First-principles data

| Formula | Space group | System | Method | Remark | Result | experiment |
|---|---|---|---|---|---|---|
| Mg2Zn2S3Se | Amm2, No. 38 | - | GLLB-SC | - | m_e* 0.24 m₀ | - |
| In2SbAs | P3m1, No. 156 | - | PET-MAD-S 1.6 (machine-learned potential) | - | atomic volume 32 A^3/atom | - |
| Ba3ZrSn2O9 | P4/mmm | - | r²SCAN | - | enthalpy of formation -2.8 eV/atom | - |
| SnSiO4 | P2, No. 3 | (100) plane strained biaxially by +1.2% | MACE-MPA-0 (machine-learned potential) | - | atomic volume 15 A^3/atom | - |
| Sn2Ge2P2IBr | - | nanosheet | GGA-PBEsol | - | lattice parameter a 3.874 angstrom; unit cell dimension b 4.480 angstrom; nearest-neighbor distance averaged over all atoms 2.601 angstrom; distance between the outermost atomic planes 9.130 angstrom; shortest P nearest-neighbour distance 2.386 angstrom; longest P–X distance (X = first-shell neighbor) 2.698 angstrom | - |
| barium strontium titanium oxide (BaSrTi2O6) | Fm-3m, No. 225 | +2.4% biaxial strain in (110), no Poisson relaxation | DFT-LDA | - | nearest-neighbor distance averaged over all atoms 2.138 angstrom; shortest Ti nearest-neighbour distance 1.976 angstrom; longest Ti–X distance (X = first-shell neighbor) 2.000 angstrom | - |
| tin oxide (SnO) | F-43m, No. 216 | - | rev-vdW-DF2 | - | volumetric mass density 5.549 g/cm^3; nearest-neighbor distance averaged over all atoms 2.357 angstrom; lattice parameter a 5.443 angstrom; shortest distance between tin and a neighbouring atom 2.357 angstrom | SnO (tetragonal, P4/nmm): density = 6.446 g/cm³ (273 K) |
| KCaWNbO6 | F-43m, No. 216 | - | LAK | - | D(E) averaged from about 0.2 eV below to about 0.2 eV above E_F 0.240 states/eV per atom | - |
| SnSiC2 | P-6m2, No. 187 | - | rev-vdW-DF2 | - | volumetric mass density 4.161 g/cm^3; nearest-neighbor distance averaged over all atoms 1.955 angstrom; lattice parameter a 3.385 angstrom; c-axis length 6.868 angstrom; ⟨d⟩ from the Sn site to its 3 NNs 1.955 angstrom | - |
| BN | Fmm2, No. 42 | (010) plane strained biaxially by +3% | DFT-LDA | - | atomic volume 9 A^3/atom | unstrained BN (F-43m): volume = 5.91 Å³/atom (diffraction) |
| BaSrZr2O6 | P4/mmm | -2.4% biaxial strain in the (110) plane | GGA-PBEsol | - | orientationally averaged effective hole mass (harmonic average) 1.232 m₀ | - |
| 1T-HfS2 | P-3m1 | +1% biaxial strain in the (0001) plane | PBE+D3(BJ) | - | static relative permittivity 30 | unstrained HfS2 (P-3m1): static permittivity = 23.1 (in the basal plane, infrared reflectivity) |
| Na2SbNbO6 | P4/mmm, No. 123 | - | GGA-PBEsol | - | minimum optical phonon frequency ω_min at the Γ point (imaginary modes negative) -126.3 cm-1 | - |
| molybdenum tungsten telluride (MoWTe4) | P-6m2, No. 187 | - | rev-vdW-DF2 | - | enthalpy of formation -0.2 eV/atom | - |
| Mn2SeTe | P-6m2, No. 187 | - | GGA-PBEsol | doubtful | D(E) averaged from about 0.2 eV below to about 0.2 eV above E_F 0.106 states/eV per atom | - |
| HfWSiPd | Pmmm, No. 47 | P = 2.5 GPa | SevenNet-l3i5 (machine-learned potential) | doubtful: it relaxed to a cell whose proportions differ from the given one's by over 8% | atomic volume 16 A^3/atom | - |